Calculated properties

BaHfS3 (space group Cmmm)
functional: r²SCAN
E_form: -2.1 eV per atom

ScNbGe (space group P4/nmm)
functional: HSE06
mean atomic volume: 19 Å³ per atom

SnGe8C (space group R3m)
functional: r²SCAN
mean atomic volume: 22 Å³ per atom

Cs2Li4BiSb (space group Pmm2, #25)
functional: r2SCAN+D3(BJ)
electron effective mass m*: 0.23 mₑ

Mn2CoAl (space group F-43m, #216), (110) in-plane biaxial strain of +3%, no out-of-plane cell relaxation
functional: rev-vdW-DF2
total magnetic moment per atom: 1.9 μB per atom
lab value: unstrained Mn2CoAl (F-43m): saturation moment per atom = 0.4875 μB (polycrystal, 5 K, SQUID)

Ag2MgGeSe2Te2 (space group C2, #5)
functional: PBEsol
remark: without LO-TO splitting
ω_max(Γ): 264 cm⁻¹

K2BiOF5 (space group I4mm, #107)
functional: PBE0
remark: without LO-TO splitting
ω_max(Γ): 699 cm⁻¹

ordered PbS0.2Se0.4Te0.4 (space group I4mm, #107)
functional: r2SCAN+SOC
mean atomic volume: 32 Å³ per atom

MoPtAl2 (space group P4/mmm, #123), (001) in-plane biaxial strain of -3%, no out-of-plane cell relaxation
functional: HSEsol+SOC
lowest zone-center optical phonon frequency (negative if imaginary): 121.0 cm⁻¹

Ta3S2 (space group I4/mmm, #139), cell parameters taken from V3S2
functional: r2SCAN+D3(BJ)
remark: doubtful: a control may not isolate what it is meant to, or may not be quite as described; without LO-TO splitting
ω_max(Γ): 429 cm⁻¹

IrGe (space group Pnma, #62)
functional: HSE06
D(E) averaged from about 0.2 eV below to about 0.2 eV above E_F: 0.394 states/eV per atom

La3CoSn (space group Pm-3m), +1.6% biaxial strain in the (111) plane, other dimensions held
functional: SevenNet-l3i5 (machine-learned potential)
lowest zone-center optical phonon frequency (negative if imaginary): 37.87 cm⁻¹

hcp Ti, under uniaxial strain of -2.4% in the [1-100] direction, other dimensions fixed
functional: PBEsol
λ_ep: 0.627
300 K electron mean free path: 2.638 nm
lab value: unstrained Ti (hcp, P63/mmc): electron–phonon coupling constant = 0.38

Ti2AgAl3 (space group Cmmm, #65)
functional: EAM (force field)
remark: doubtful: it relaxed to a cell whose proportions differ from the given one's by over 8%
bulk modulus B: 70 GPa

Ta3W2V (space group P4/mmm, #123)
functional: r²SCAN
a-axis lattice constant: 3.214 Å
lattice parameter c: 9.565 Å
density: 16.16 g/cm^3
avg. NN distance r_NN: 2.770 Å

Sr2MgSb2 (space group Cmc21, #36)
functional: PBEsol
electron effective mass m*: 0.28 mₑ